DFT results

Formula & Symmetry & Case & Method & Result & observed \\
\hline
MgTe & F-43m & -1% uniaxial strain along [001] & evGW@r2SCAN & computed min. direct gap 4.404 eV & unstrained MgTe (F-43m): band gap = 3.5 eV (quoted in the Experimental column of Table 1) \\
AuI$_2$In & C2/m & - & B1WC & computed min. direct gap 1.624 eV & - \\
GaAl2P2Sb & I-4m2 & - & TM & computed min. direct gap 1.135 eV & - \\
AuAlTe2 & R-3m & - & HSE03+SOC & computed min. direct gap 1.291 eV & - \\
HfO$_4$Sn & P2/c & - & GGA-PBEsol & computed min. direct gap 3.358 eV & - \\
Tl2ZrCl4IBr & Cm & +4.5% biaxial strain in the (001) plane & HSE & computed min. direct gap 3.642 eV & - \\
H$_4$OY$_2$ & R$\bar{3}$m & - & HSEsol & computed min. direct gap 1.795 eV; direction-averaged hole mass m$_h$ (harmonic mean) 0.119 m0; Hill shear modulus 70.58 GPa; Hill Young's modulus E$_H$ 176.0 GPa; single-crystal elastic constant C11 242.5 GPa; single-crystal elastic constant C12 91.18 GPa & - \\
SrInAlTeSe3 & Aem2 & - & HSE & computed min. direct gap 2.402 eV & - \\
aluminum antimonide & P4$_2$/mnm & at the lattice parameters of GaSb & TASK & computed min. direct gap 2.053 eV & unstrained AlSb (F-43m): smallest direct gap = 2.21 eV (298 K) \\
Rb2KTeH & P4/mmm & +3% uniaxial strain along [100], other dimensions held & WC & computed min. direct gap 2.519 eV & - \\
O$_2$RbY & R$\bar{3}$m & - & HSE06@PBE & computed min. direct gap 5.495 eV & - \\
Se$_2$TlY & P6$_3$/mmc & +1% biaxial strain parallel to (0001) & HSE & computed min. direct gap 2.744 eV & - \\